SnCF8 in P31m by r²SCAN+rVV10 → volume per atom 15.9 Å³/atom
Ni6GaAs5 in Pmmn by r²SCAN+rVV10 → volume per atom 13.8 Å³/atom
Cu2Ga2O5 in P4/mmm by r²SCAN → volume per atom 13.1 Å³/atom
NiCu4P3 in Cc, no spin by r²SCAN+rVV10 → volume per atom 13.3 Å³/atom
monoclinic Zr₂TiO₆ in P2₁/c by r²SCAN → volume per atom 11.5 Å³/atom
IrSbTe4 in Pc by r²SCAN+rVV10 → volume per atom 27.4 Å³/atom
hexagonal LaAuGe in P6₃mc by r²SCAN → volume per atom 23.9 Å³/atom; vs measured: volume 23.45 Å³/atom (diffraction)
hexagonal Fe₃Ge in P6₃/mmc by r²SCAN → volume per atom 12.3 Å³/atom